DFT results

formula & symmetry & system & theory & remark & result & measured \\
\hline
Zr3As & P63/mmc, hexagonal & - & PBEsol & - & density of states within about 0.2 eV of the Fermi level 1.056 states/eV per atom & - \\
ordered Na0.5Rb0.5Au & Fm-3m, cubic & - & rev-vdW-DF2 & - & density of states within about 0.2 eV of the Fermi level 0.078 states/eV per atom; elastic constant C11 28.76 GPa; elastic constant C12 15.45 GPa; elastic constant C44 -5.06 GPa & - \\
ErGa2 & P6/mmm, hexagonal & +0.5% biaxial strain in the (10-10) plane & SCAN & - & density of states within about 0.2 eV of the Fermi level 0.793 states/eV per atom; mean Fermi velocity 3.611 10⁵ m/s; spin polarisation near the Fermi level -55.67 %; largest spin moment on one atom 2.981 μB & - \\
Y3FeO6 & Cmc21 & - & r2SCAN & - & net magnetic moment 0.50 μB per atom & - \\
alpha-Mg & - & started as hcp & revPBE & - & computed band gap 0.00 eV & band gap = 0 eV (hex, a metal, no gap) \\
MgSnN2 & R3m, rhombohedral & on the lattice of MgGeN2 & SCAN & - & computed band gap 0.57 eV & unstrained MgSnN2 (alloy, Fm-3m): band gap = 2.3 eV \\
Sn2Pb3SSe4 & Cm, monoclinic & - & PBEsol & - & formation energy -0.50 eV per atom & - \\
PtPdS4 & P21/c, monoclinic & - & PBE0@PBE & - & computed smallest direct gap 2.587 eV & - \\
ordered W0.25Mo0.75Te2 & Pmm2, orthorhombic & +1.5% shear strain between [010] and [001] & HSE06@PBE & - & computed band gap 1.12 eV & - \\
Ga3PAs2 & P3m1, trigonal & -2% uniaxial strain along [1-100] & optB88-vdW & - & mean electron effective mass 0.07 electron masses & - \\
FeVO4-II & - & +1.5% shear strain between [001] and [010] & PBE & not the ground state; doubtful: the gap is so narrow that the bands may be crossed or inverted & computed band gap 0.05 eV & unstrained FeVO4 (phase I, P-1): band gap = 2.1 eV \\
Hf2TiSe6 & - & sheet & PBEsol & doubtful & density of states within about 0.2 eV of the Fermi level 0.125 states/eV per atom & - \\
PbCuH4 & P4/mmm, tetragonal & - & SCAN & - & density of states within about 0.2 eV of the Fermi level 0.199 states/eV per atom & - \\
Sr2SnTiO6 & Pmm2 & - & mBJ & doubtful & hole mass (harmonic mean over directions) 1.323 m_e & - \\
ordered Si0.5Ge0.5 & I-4m2, tetragonal & - & PBEsol & - & volume 16.6 Å³ per atom & - \\
antifluorite Rb2Te & Fm-3m & - & r2SCAN & - & volume 52.2 Å³ per atom & - \\
KAu5 & P6/mmm, hexagonal & - & LDA & - & density 14.10 g/cm³; mean distance to the nearest neighbour 2.828 Å; lattice constant a 5.599 Å; lattice constant c 4.442 Å; mean distance from the K site to its 18 nearest neighbours 3.460 Å & a = 5.663, c = 4.483 Å (diffraction) \\
KSrHfBiO6 & P42/mmc, tetragonal & - & SevenNet-0 (machine-learned potential) & - & transverse speed of sound in a polycrystal 3.397 km/s; elastic Debye temperature 457.0 K & - \\
In3GaTe2Se2 & Cm & -1.5% uniaxial strain along [100] & PET-MAD-S 1.6+D3(BJ) (machine-learned potential) & - & volume 31.2 Å³ per atom & - \\
ordered Sc0.375Ga0.25Al0.375N & Cm, monoclinic & - & SCAN & doubtful: it includes the strain energy of another functional's geometry & formation energy -1.36 eV per atom & - \\
CdSn2Se2Te & C2/c & C2 order with 56% unlike pairs & PET-OMat-S (machine-learned potential) & - & formation energy -0.39 eV per atom & - \\
ordered Hg0.5Zn0.5Se & P3m1, trigonal & - & LDA & doubtful & elastic constant C44 17.93 GPa; Poisson's ratio (Hill average) 0.356; longitudinal speed of sound in a polycrystal 3.522 km/s; transverse speed of sound in a polycrystal 1.667 km/s; elastic Debye temperature 191.4 K & - \\
TaSbO5 & I4mm, tetragonal & at 7.5 GPa & PET-OMat-S (machine-learned potential) & - & volume 17.7 Å³ per atom & - \\
Cs2CuAlCl6 & Fm-3m & - & PET-MAD-S 1.6 (machine-learned potential) & - & volume 24.8 Å³ per atom & - \\
ordered Ge2.5Si0.5N4 & I-4, tetragonal & -2.4% biaxial strain in the (001) plane & PBEsol & doubtful & hole mass (harmonic mean over directions) 1.520 m_e & - \\
TiGeO4 & Cmmm, orthorhombic & - & vdW-DF-cx & - & volume 10.1 Å³ per atom & - \\
RuCuGa2 & P4/mmm, tetragonal & at 6 GPa & r2SCAN & - & density of states within about 0.2 eV of the Fermi level 0.287 states/eV per atom; mean Fermi velocity 6.754 10⁵ m/s & - \\
ordered In0.5Ga0.5P0.5As0.5 & P-4m2, tetragonal & +0.75% biaxial strain in the (001) plane & PBEsol & - & strain normal to the (001) plane -0.754 % & - \\
HInO2 & Pmn21 & - & PBEsol & - & lowest optical phonon at the zone centre (negative if imaginary) 99.37 cm⁻¹; mean electronic relative permittivity 4.275; long-wavelength refractive index (mean over directions) 2.067 & - \\
ZrNbW2N4 & Pmm2, orthorhombic & -0.5% biaxial strain in the (001) plane & r2SCAN & - & lattice constant a 2.938 Å; lattice constant b 5.630 Å; lattice constant c 5.131 Å; density 11.89 g/cm³; mean distance to the nearest neighbour 2.174 Å; shortest distance from N to its first shell of neighbours 2.139 Å & - \\
Sr3Hf2ZrO9 & P-3m1, trigonal & - & PBEsol & - & mean electron effective mass 0.48 electron masses & - \\
Ba3SiSe & P3m1 & - & vdW-DF-cx & - & formation energy -0.95 eV per atom & - \\